Computed values

crystal	symmetry	case	functional	remark	result	measured
tetragonal Ca1 F6 Rb2 Zn1	No. 123	in the unit cell of K₂CaZnF₆	DFT (LDA)	-	calculated smallest direct gap 5.791 eV	-
tantalum diselenide (TaSe₂)	-	sheet	DFT-r2SCAN	-	density of states within about 0.2 eV of the Fermi level 0.573 states/eV per atom	-
tetragonal ordered AlP₀.₄As₀.₆	No. 119	under uniaxial strain of +2% in the [100] direction, other dimensions fixed	DFT-PBEsol	-	static permittivity 11.3	-
cubic ferric chloride (FeCl₃)	No. 221	under 2 GPa pressure	DFT-PBEsol	-	largest spin moment on one atom 3.493 μB	FeCl3 (R-3) at ambient pressure: ordered moment = 4.3 μB (for Fe, at 4.2 K, by neutron diffraction)
cubic Ni2 Re1 Si1	No. 225	in the unit cell of MnNi₂Si	DFT-PBEsol	doubtful	net moment 0.00 μB per atom	-
orthorhombic ordered W₀.₅Mo₀.₅O₃	No. 25	-4.5% biaxial strain in (001), no Poisson relaxation	DFT-PBEsol	doubtful	energy relative to the unstrained cell 96.51 meV/atom	-
B32 sodium thallide	-	+3% biaxial strain in (110), no Poisson relaxation	PET-MAD-S 1.6 (machine-learned potential)	-	energy relative to the unstrained cell 6.426 meV/atom; mean in-plane stress, positive in tension 1.208 GPa	-
trigonal Fe8 Mo3 Ti1	No. 156	uniaxial strain ε = -1% along [0001]	EAM (force field)	-	energy relative to the unstrained cell 0.984 meV/atom; uniaxial stress, positive in tension -2.369 GPa	-
tetragonal CsAuBr3 perovskite	I4/mmm	-	MACE-MPA-0 (machine-learned potential)	-	volume 37.9 Å³ per atom	-
trigonal In1 N3 Sc1 Y1	No. 156	+1.6% isotropic strain within the (101̄0) plane	GW (G₀W₀@PBE)	-	calculated smallest direct gap 2.746 eV	-
tetragonal ordered Ba₀.₅Ca₀.₅NbO₃	No. 123	under 10 GPa pressure	TPSS	-	density of states within about 0.2 eV of the Fermi level 0.236 states/eV per atom	-
tetragonal B1 Bi2 Ga1	No. 115	under 4 GPa pressure	DFT-r2SCAN	-	calculated band gap 0.00 eV	-
tausonite (STO)	-	+3% isotropic strain within the (001) plane	DFT-PBEsol	-	calculated band gap 1.67 eV	unstrained SrTiO3 (perovskite, Pm-3m): band gap = 3.27 eV
Cs2TlBiF6	Fm-3m	-	DFT-PBE	-	energy of formation -2.46 eV per atom	-
trigonal Au1 Pd3 Sn2	No. 164	-	PET-OMat-S (machine-learned potential)	-	volume 17.8 Å³ per atom	-
half-Heusler ZrNiGe	No. 216	-	MACE-MPA-0 (machine-learned potential)	without LO-TO splitting	top optical phonon 232 cm⁻¹	-
L10 FeNi	P4/mmm	-	DFT-PBE	-	volume 11.5 Å³ per atom	volume = 11.49 Å³/atom (diffraction)
orthorhombic B3 In1 N2 P2	No. 44	-	PBE0@PBE	-	calculated band gap 1.77 eV	-
ZrMoN2	P-3m1	-	DFT-PBE	-	energy of formation -0.84 eV per atom	-
alpha-silicon nitride	No. 159	-3% isotropic strain within the (0001) plane	GFN1-xTB (tight binding)	-	energy relative to the unstrained cell 22.79 meV/atom; mean in-plane stress, positive in tension -10.75 GPa	-
trigonal Ge1 S3 Se3 Sn2	No. 156	-	LAK	doubtful: it includes the strain energy of another functional's geometry	energy of formation -0.31 eV per atom	-
Mn2OSe	P-6m2	at 6 GPa	DFT-PBE	doubtful	calculated band gap 0.00 eV	-
orthorhombic ordered W₀.₂₅Mo₀.₇₅S₁.₅Te₀.₅	No. 44	-1.5% isotropic strain within the (010) plane	r²SCAN+D3(BJ)	doubtful: two programs disagree under rev-vdW-DF2	hole mass (harmonic mean over directions) 1.990 m_e	-
rhombohedral tungsten disulfide	-	+2% isotropic strain within the (101̄0) plane	rev-vdW-DF2	-	volume 18.5 Å³ per atom	unstrained WS2 (R3m): volume = 17.74 Å³/atom (diffraction)